Simulation summary

B2PAs (R3m)
functional: WC
calculated electronic band gap: 0.98 eV

Ta₂RuCo (#123)
functional: DFT (LDA)
calculated electronic band gap: 0.00 eV

LiCd₂GaTe₄ (#121), at the lattice parameters of LiCd₂InTe₄
functional: DFT-PBEsol
calculated electronic band gap: 1.06 eV

Cu12InSn2 (I4/m)
functional: WC
calculated electronic band gap: 0.00 eV

PuF3 (P63/mmc), +0.8% uniaxial strain along [11-20]
functional: DFT-HSE06
calculated electronic band gap: 3.73 eV

Sn₄C₂TeSe (#187), 3 GPa
functional: DFT-HSE06
calculated electronic band gap: 0.00 eV

WAlO₄ (#44)
functional: DFT-HSE06
calculated electronic band gap: 0.00 eV

N (#194)
functional: HSE06+D3
calculated electronic band gap: 9.24 eV
observed: N2 (Pa-3): optical gap 8.5 eV (film, 6 K, VUV absorption)

TaNbCo₄Mo₂ (#115), under biaxial strain of +1.5% in the (001) plane
functional: DFT-PBEsol
calculated electronic band gap: 0.00 eV

CoCu₃ (#63), moments aligned ↑↑↓↓
functional: DFT (LDA)
calculated electronic band gap: 0.00 eV

RePd₅Sn (#123)
functional: DFT-r2SCAN
calculated electronic band gap: 0.00 eV

Hf4GaGeB2 (P-6m2)
functional: DFT-HSE06
calculated electronic band gap: 0.00 eV